Calculated properties

DFT (r2SCAN) run on Ni2RuW5 in P-4m2 finished: crystallographic density Dx = 16.53 g/cm^3, average nearest-neighbor distance = 2.486 angstrom, lattice parameter a = 4.859 angstrom, unit-cell parameter c = 4.840 angstrom, ⟨dNN⟩ (Ru site, 14-fold coordination) = 2.815 angstrom
HSE06+D3 run on C18H12F4 in P-1, +2% [010] uniaxial strain, lateral dimensions fixed finished: average nearest-neighbor distance = 1.165 angstrom, smallest first-neighbour distance of carbon = 1.080 angstrom, maximum distance from C to its first-shell neighbors = 1.450 angstrom
DFT-PBEsol run on Al6Si5 in R-3c, uniaxially strained by -1% along [0001] finished: electron band mass = 0.25 m_e
DFT (LDA) run on Cd2KCsAs2 in P3m1 finished: calculated E_gap = 0.00 eV
DFT-PBEsol run on MgGa2Se4 in P-42m, on the lattice of MgIn2Se4 (remark: doubtful) finished: harmonic mean of the directional hole effective masses = 0.462 m_e
MACE-MPA-0 (machine-learned potential) run on FeV10 in C2/m finished: lowest zone-center optical phonon frequency (negative if imaginary) = 165.0 1/cm
PET-OMat-S (machine-learned potential) run on CdGd3Mg2 in Cmmm finished: compression modulus = 40 GPa
DFT (r2SCAN) run on Ga5Al3Ca2 in C222 finished: calculated E_gap = 0.00 eV
HSEsol run on CrPbF6 in R-3m finished: magnetization M = 0.25 Bohr magnetons per atom
DFT-PBEsol run on CrVTiN3 in P3m1 (remark: not the ground state) finished: single-crystal elastic constant C13 = 191.1 GPa, single-crystal elastic constant C33 = 461.5 GPa, single-crystal elastic constant C44 = 202.8 GPa, maximum atom-resolved spin moment = 1.983 Bohr magnetons, ν (Hill average) = 0.250, polycrystalline longitudinal elastic wave velocity vl = 9.341 km s⁻¹
DFT (LDA) run on SnPbO3 in I4/mcm, (001) biaxial strain, ε∥ = +1.5%, ε⊥ = 0 finished: calculated E_gap = 1.44 eV [observed: unstrained SnPbO3 (Fd-3m): band gap = 2.8 eV (powder, UV-vis diffuse reflectance)]
r2SCAN+D3(BJ) run on Pd2GeSe6 in C2/m finished: crystallographic density Dx = 6.741 g/cm^3, average nearest-neighbor distance = 2.510 angstrom, lattice parameter a = 12.35 angstrom, unit cell dimension b = 3.710 angstrom, unit-cell parameter c = 8.259 angstrom, conventional unit cell angle β = 98.59 deg